{"formula": "O4SiTi", "sg": "#5", "case": "+1.5% biaxial strain in the (001) plane, other dimensions held", "xc": "PET-OMat-S (machine-learned potential)", "E(ε) − E(0) [meV atom⁻¹]": 7.139, "direction-averaged in-plane stress σip (positive for tension) [GPa]": 3.547}
{"formula": "epsilon-GaTe", "xc": "PBE+D3", "volume [A^3/atom]": 31.3, "expt.": "GaTe (C2/m): volume 29.94 Å³/atom (diffraction)"}
{"formula": "BaNa2S2", "sg": "#164", "xc": "DFT-LDA", "θD from the mean sound velocity [K]": 303.3}
{"formula": "Rh", "xc": "DFT (PBEsol)", "C44 [GPa]": 214.2, "Hill-averaged Poisson ratio": 0.253, "vL (polycrystal) [km/s]": 6.485, "polycrystalline shear wave velocity [km/s]": 3.730, "θD from the mean sound velocity [K]": 518.7, "expt.": "C44 184.1 GPa (single crystal, 300 K), Poisson's ratio 0.26 (fcc, 298 K, annealed), longitudinal speed of sound 6.194 km/s (298 K), transverse speed of sound 3470 m/s, Debye temperature 480 K (0 K)"}
{"formula": "VTaO4", "sg": "P-4m2", "xc": "DFT (r2SCAN)", "remark": "doubtful: it includes the strain energy of another functional's geometry", "E_f [eV/atom]": -2.83}
{"formula": "AsClCuSc", "sg": "#160", "case": "on the lattice of CuAlAsCl", "xc": "DFT-LDA", "remark": "doubtful", "mean Fermi velocity ⟨vF⟩ [10⁵ m/s]": 2.920}
{"formula": "BiGe2Sb3Te8", "sg": "#160", "xc": "DFT (PBE)", "E_f [eV/atom]": 0.00}
{"formula": "B2 ClCs", "case": "+1.5% biaxial strain in the (111) plane", "xc": "B3PW91", "computed direct band gap [eV]": 7.013, "expt.": "unstrained ClCs (Pm-3m): band gap 8.2 eV"}
{"formula": "Pb2NbRuO6", "sg": "P4/mmm", "case": "-0.75% biaxial strain in the (001) plane", "xc": "DFT (PBE)", "out-of-plane strain ε⊥ for the (001) orientation [%]": 0.477}
{"formula": "BaCaTi2O6", "sg": "Imm2", "case": "+2% biaxial strain in the (001) plane", "xc": "DFT (PBEsol)", "me* [m_e]": 2.03}
{"formula": "ordered Na0.5Li0.5TiO2", "sg": "#12", "case": "+2% biaxial strain in the (001) plane, other dimensions held", "xc": "DFT (PBEsol)", "mean nearest-neighbour (NN) spacing [Å]": 2.096, "minimum first-shell coordination distance d_min of O [Å]": 2.035, "longest O bond length in the first coordination shell [Å]": 2.314}
{"formula": "CuAu-I ordered InGaAs2", "sg": "P-4m2", "case": "+0.8% biaxial strain in the (001) plane", "xc": "DFT (PBEsol)", "lowest q = 0 optical phonon frequency ν_opt (minus sign if imaginary) [cm⁻¹]": 57.32}
{"formula": "C2N3Nb4Ti", "sg": "#160", "xc": "DFT (PBE)", "DOS near EF (about ±0.2 eV) [states/eV per atom]": 0.423}
{"formula": "Cl2Co", "case": "isolated sheet, +3.6% biaxial strain in its plane", "xc": "DFT-LDA", "lowest q = 0 optical phonon frequency ν_opt (minus sign if imaginary) [cm⁻¹]": 150.3}
{"formula": "B3 OZn", "xc": "DFT-LDA", "cell parameter a [Å]": 4.504, "ρ_calc [g/cm^3]": 5.916, "mean nearest-neighbour (NN) spacing [Å]": 1.950, "expt.": "a = 4.47 Å (zinc-blende); OZn (phase not stated): density 5.68 g/cm³ (single crystal, hexagonal, class 6mm)"}
{"formula": "Ga6TeSe2S3", "case": "sheet", "xc": "optB88-vdW", "remark": "doubtful", "electron affinity χ [eV]": 4.10}
{"formula": "Ba2O6PbTi", "sg": "#225", "xc": "LAK", "E_f [eV/atom]": -2.69}
{"formula": "C3Ge2Si5", "sg": "#8", "case": "+3.6% uniaxial strain along [001]", "xc": "PET-OMat-S (machine-learned potential)", "E(ε) − E(0) [meV atom⁻¹]": 9.992, "uniaxial stress (+ tensile, − compressive) [GPa]": 4.775}
{"formula": "PtAu4", "sg": "Im-3m", "xc": "DFT-LDA", "E_f [eV/atom]": 0.72}
{"formula": "BaCoSO", "sg": "Cmcm", "case": "+2.25% uniaxial strain along [010]", "xc": "DFT (PBEsol)", "volume [A^3/atom]": 18.4}
{"formula": "AuGaLi2", "sg": "#216", "xc": "DFT (PBE)", "DOS near EF (about ±0.2 eV) [states/eV per atom]": 0.298, "mean Fermi velocity ⟨vF⟩ [10⁵ m/s]": 10.38}
{"formula": "BaS3Ta", "sg": "#194", "xc": "DFT (PBE)", "computed energy gap [eV]": 0.00}
{"formula": "PdNi3Ge4", "sg": "Pm", "case": "-3% uniaxial strain along [100], other dimensions held", "xc": "DFT (PBEsol)", "DOS near EF (about ±0.2 eV) [states/eV per atom]": 0.319, "E(ε) − E(0) [meV atom⁻¹]": 10.66, "uniaxial stress (+ tensile, − compressive) [GPa]": -8.073}
{"formula": "Hf3Zr3C2N2", "sg": "Pm", "case": "+1.6% biaxial strain in the (010) plane", "xc": "DFT (r2SCAN)", "volume [A^3/atom]": 15.1}